[r2SCAN] AlLiRb2H6 in P-3m1: atomic volume = 14.6 A^3/atom
[r2SCAN+rVV10] SbOF3 in P42/mnm: atomic volume = 13.0 A^3/atom
[r2SCAN+rVV10] C16H8Cl2N2O2S2 in P-1: atomic volume = 11.2 A^3/atom [expt.: volume = 11.49 Å³/atom (93 K, diffraction)]
[r2SCAN] La9AlSn2 in P4/mmm: atomic volume = 31.8 A^3/atom
[r2SCAN] Zn5Co4 in I4/mmm: atomic volume = 12.3 A^3/atom
[r2SCAN] Al2GaIr2CoTi3 in Amm2: atomic volume = 14.6 A^3/atom
[r2SCAN] Ag6TeSe2 in C2/c: atomic volume = 22.0 A^3/atom
[r2SCAN] Zn4Pd5Ca2 in Fmmm: atomic volume = 18.6 A^3/atom
[r2SCAN] MoTiP2 in P-3m1: atomic volume = 14.8 A^3/atom
[r2SCAN] SnAl3Pt4Ca2 in P-4m2: atomic volume = 19.5 A^3/atom
[r2SCAN+rVV10] U3ScRb4S8 in R-3m: atomic volume = 27.1 A^3/atom
[r2SCAN] AlIrRh6 in P4/mmm: atomic volume = 13.8 A^3/atom